DFT results

SevenNet-l3i5 (machine-learned potential) predicts that monoclinic Na6ZnAl2 (No. 12) has an average volume per atom of 27.7 Å3/atom.

PBE+D3(BJ) predicts that a two-dimensional crystal of ZnAl2S4 (two layers, parallel, S over Al) has a DOS within ~0.2 eV of EF of 0.108 states/eV per atom and a bilayer binding energy of 0.747 J m⁻².

PET-OMat-S (machine-learned potential) predicts that rhombohedral CoRuO3 (No. 161) (remark: not the ground state) has an isotropic shear modulus μ (Hill approximation) of 55.71 GPa, a Young's modulus E in the Hill approximation of 151.5 GPa, a c11 of 261.4 GPa, a c12 of 140.1 GPa, a c13 of 147.7 GPa and a c33 of 227.7 GPa.

DFT-PBE predicts that a two-dimensional crystal of MoS2 (remark: doubtful: it includes the strain energy of another functional's geometry) has a heat of formation of -0.90 eV/atom.

DFT-PBE predicts that HfTiO4 (P2/c) (2 + 2 superlattice) has an average volume per atom of 12.9 Å3/atom.

DFT-PBE gives orthorhombic SnGe2 (No. 74) a DOS within ~0.4 eV of EF of 0.121 states/eV per atom.

MACE-MPA-0 (machine-learned potential) gives monoclinic YTaO4 (No. 4) an average volume per atom of 12.3 Å3/atom. When YTaO4 (P2/c) is measured, the volume is 12.22 Å³/atom (diffraction).

DFT-PBE predicts that monoclinic Zr2NbNiSi4 (No. 6) has a heat of formation of -0.59 eV/atom.